yavapaiite-type BaMo(PO4)2 by r²SCAN → cell volume per atom 14.2 Å³ per atom; vs measured: volume 14.06 Å³/atom (diffraction)
Si: silicon with 1 Cu and 2 H added, and 1 Si removed, in charge state −1, structure c7bfb6 by PBEsol → energy referenced to the starting point 0.00 eV
InP: the InP(110) surface with 2 O and 1 S added, structure dc6c6b by PBEsol → energy referenced to the starting point -2.10 eV
CuCl (Pa-3) by r²SCAN → cell volume per atom 17.3 Å³ per atom; vs measured: CuCl (P63mc): volume 21.25 Å³/atom (diffraction)
NaGeSiH (P3m1) by r²SCAN → cell volume per atom 17.8 Å³ per atom
PaAu2Al (Fm-3m), (110) surface by RPBE → RPBE ΔE_ads(*H) -0.40 eV
La-Pt-Zn compound LaPt3Zn2 (P6/mmm) by r²SCAN → E_f -0.93 eV/atom
matlockite-type BaClF by vdW-DF-cx → net magnetic moment μ 0.00 Bohr magnetons per atom